DFT results

Task: estimate the r²SCAN result for a sheet of Al3In2GaSe6.
Answer: theoretical energy gap 2.48 eV

Q: What does PW91 give for the (001) face of CrB-type calcium monosilicide (Cmcm) (d_slab = 11.7 Å) (remark: doubtful)?
A: The N(E) within ~0.2 eV of E_F is 0.225 states/eV per atom.

Q: What does GGA-PBE give for a neutral P-on-N antisite in B4PN3 (P-43m) (64-atom cell, from the pure elements)?
A: The formation energy E_f is 2.39 eV.

Q: What does DFT-LDA give for Sn4Ge3 (C2/m) (remark: doubtful: it includes the strain energy of another functional's geometry)?
A: The ΔE_f is 0.16 eV atom⁻¹.

Task: estimate the PBE0@PBE result for a neutral S vacancy in SnS2 (Fd-3m) (24-atom cell).
Answer: theoretical widest gap in the density of states around E_F 1.782 eV and theoretical energy gap between occupied and unoccupied states 1.782 eV
When SnS2 (P-3m1) is measured, the band gap is 2.1 eV (n-type).

Task: estimate the HSE03 result for a free-standing 2D crystal of SnSi3H (outermost H replaced by Cl).
Answer: E_vac − E_VBM 6.15 eV

Q: What does GGA-PBE give for a (100) surface slab of tantalum trialuminide (about 8 Å thick, with gallium in place of the outermost aluminum)?
A: The N(E) within ~0.2 eV of E_F is 0.579 states/eV per atom.

Task: estimate the GGA-PBE result for the (11-20) surface of anti-CdI2-type Ti2O (P-3m1) (7.4 Å film).
Answer: N(E) within ~0.2 eV of E_F 0.873 states/eV per atom

Task: estimate the revPBE result for the (010) face of TiIrO4 (Cmmm) (d_slab = 6.5 Å).
Answer: N(E) within ~0.2 eV of E_F 0.621 states/eV per atom

Task: estimate the GGA-PBE result for the (11-20) face of Cd3SSeTe (P3m1) (d_slab = 6.6 Å).
Answer: mean distance to the closest neighbouring atom 2.609 Å, film thickness measured between the outermost atomic centers 5.167 Å and separation of the closest pair of atoms 2.494 Å

Q: What does PBE+D3(BJ) give for the (010) face of In3P2As (Imm2) (d_slab = 19.2 Å)?
A: The CBM depth below vacuum is 4.43 eV.

Q: What does r2SCAN+D3(BJ)-ATM give for Sc_i^{0} in ScAgGe (P31m) (simulation box of 27 atoms) (remark: doubtful: a label or description may not fit the structure that was computed)?
A: The N(E) within ~0.4 eV of E_F is 0.411 states/eV per atom.

Q: What does SevenNet-l3i5 (machine-learned potential) give for ordered In0.5Ga0.5Bi (P42/nmc)?
A: The B_0 is 28 GPa.

Task: estimate the PET-OMat-S (machine-learned potential) result for TiGaSb (Fdd2).
Answer: mean atomic volume 18.8 A^3/atom

Task: estimate the GGA-PBE result for the (001) surface of SnGeO4 (I41/a) (8.2 Å film).
Answer: E_vac − E_VBM 7.80 eV

Task: estimate the GGA-PBE result for Hg_Al (site 3 of 3) in ordered Ga0.5Al1.5O3 (R3) (1 out of 12).
Answer: theoretical widest gap in the density of states around E_F 2.924 eV and theoretical energy gap between occupied and unoccupied states 0.000 eV
When Ga0.5Al1.5O3 (alloy, R-3c) is measured, the band gap is 7.88 eV (film, XPS energy-loss onset).